Calculated properties

compound  space group  case  experiment  functional  remark  result
Zn₂ZrTiN₄  P2/m, #10  -  -  HSE06  -  theoretical VBM–CBM gap 1.83 eV
LaScN₂  Cmmm, #65  -  -  PET-OMAD-S (machine-learned potential)  -  volume per atom 14.8 Å3/atom
Sc2TiInO  P4/mmm  -  -  HSE06  -  lowest optical-branch frequency at the BZ center (negative for an imaginary mode) 135.7 cm⁻¹
MgZr₃Cu₂NiAl₂  Amm2, #38  -  -  PET-OMat-S (machine-learned potential)  -  volume per atom 16.9 Å3/atom
ScTaO₄  P2₁/c, #14  -  -  RPA@r²SCAN  -  E_f -3.41 eV atom⁻¹
Ti2CrMn2Fe  C2/m  -  -  rVV10  doubtful: it includes the strain energy of another functional's geometry  E_f -0.23 eV atom⁻¹
SrNiF₆  R3̄m, #166  -  -  PBEsol  -  theoretical VBM–CBM gap 1.34 eV
La₄SnSe₃  I4/mmm, #139  -  -  PBEsol  -  mean density of states in a window of roughly ±0.2 eV centred on EF 0.454 states/eV per atom; arithmetic mean of the Voigt and Reuss shear moduli 35.24 GPa; Young's modulus E in the Hill approximation 90.06 GPa; C11 167.0 GPa; C12 16.45 GPa; C13 16.78 GPa
wolframite-type NiMoO₄  P2/c, #13  uniaxial strain ∥ [100]: -1.2%  unstrained NiMoO4 (C2/m): ordered moment = 1.45 μB (for Ni, 1.5 K, neutron powder diffraction)  HSE06  not the ground state  maximum site-projected spin moment 1.744 μ_B; strain energy 0.809 meV per atom; uniaxial normal stress (compression negative) -2.027 GPa
Al3PNSb  P3m1  -  -  PET-OMAD-S (machine-learned potential)  -  E_f -0.30 eV atom⁻¹
LaRu₂Si₂N  I4/mmm, #139  -  -  HSE06  -  E_f -1.06 eV atom⁻¹
WNi₃  Pm3̄m, #221  -  -  MACE-MPA-0 (machine-learned potential)  -  E_f 0.09 eV atom⁻¹
LiTiRhSi  F4̄3m, #216  -  -  PBEsol  -  static dielectric constant κ 30.5
Pb₂Sn₃HgS₆  Cm, #8  -  -  vdW-DF2  -  E_f -0.54 eV atom⁻¹
Ga2BAs3  I-4m2  +1.5% biaxial strain in the (001) plane  -  HSE06  -  theoretical VBM–CBM gap 1.29 eV
HfCoNiSi3  R3m  at 4 GPa  -  PBEsol  -  volume per atom 14.0 Å3/atom